Simulation summary

tetragonal LaPd2B2C (I4/mmm) was studied in DFT-PBE, where its ΔHf equals -0.5 eV per atom. trigonal In3AsSe3 (P3m1) was studied in r2SCAN+rVV10, where its ΔHf equals -0.5 eV per atom. Within DFT-r2SCAN, orthorhombic ordered LiSb0.5As0.5 (P212121) is found to have a ΔHf of -0.5 eV per atom. Within DFT-r2SCAN, ZrTaNi6 (P-6m2) is found to have a ΔHf of -0.4 eV per atom. hexagonal LiH (P63/mmc) was studied in r2SCAN+D4, where its ΔHf equals -0.5 eV per atom. When LiH (rock-salt, Fm-3m) is measured, the formation enthalpy is -21.6 kcal/mol. Within DFT-r2SCAN, tetragonal ordered FeGa0.5Al0.5 (I4/mmm) is found to have a ΔHf of -0.1 eV per atom. rhombohedral Li7Si2 (R-3m) was studied in DFT-r2SCAN, where its ΔHf equals -0.2 eV per atom. tetragonal LiBa2AuO4 (P4/mmm) was studied in DFT-r2SCAN, where its ΔHf equals -2.0 eV per atom. Tl2Si2O7 (C2/m) was studied in DFT-r2SCAN, where its ΔHf equals -2.0 eV per atom. Within r2SCAN+rVV10, trigonal LiTa2S4 (P-3m1) is found to have a ΔHf of -1.4 eV per atom. Within DFT-r2SCAN, orthorhombic Li2Ga (Cmcm) is found to have a ΔHf of -0.3 eV per atom. Experiment gives it a formation enthalpy of -73.8 kJ/mol (by direct reaction calorimetry). monoclinic Na2VO2(BO3) (Pm) was studied in DFT-r2SCAN, where its ΔHf equals -2.4 eV per atom. hexagonal NaTaS2 (P63mc) was studied in DFT-r2SCAN, where its ΔHf equals -1.4 eV per atom. hexagonal UCrB4 (P6/mmm) was studied in DFT-PBE, where its ΔHf equals -0.5 eV per atom. tetragonal Tl2LaICl4 (P4/mmm) was studied in DFT-PBEsol, where its ΔHf equals -1.6 eV per atom. Within r2SCAN+D4, trigonal HfSb2Se5 (P-3m1) is found to have a ΔHf of -0.7 eV per atom. Within vdW-DF-cx, orthorhombic Tl3(BH4)Cl2 (Amm2) is found to have a ΔHf of -0.4 eV per atom. rhombohedral Ba3Nd2Y2O9 (R32) was studied in DFT-r2SCAN, where its ΔHf equals -3.4 eV per atom. orthorhombic K2AuAs (Cmme) was studied in r2SCAN+rVV10, where its ΔHf equals -0.5 eV per atom. hexagonal Tc2BH (P63/mmc) was studied in DFT-r2SCAN, where its ΔHf equals -0.3 eV per atom. Ba2ZrS4 (I4/mmm) was studied in r2SCAN+rVV10, where its ΔHf equals -2.2 eV per atom. orthorhombic TeO2Cl2 (Cmce) was studied in r2SCAN+D4, where its ΔHf equals -0.7 eV per atom. Within DFT-HSE06, orthorhombic In3AsTe3 (Pmm2) is found to have a ΔHf of -0.4 eV per atom. rhombohedral CsHBr2 (R-3m) was studied in DFT-r2SCAN, where its ΔHf equals -1.1 eV per atom.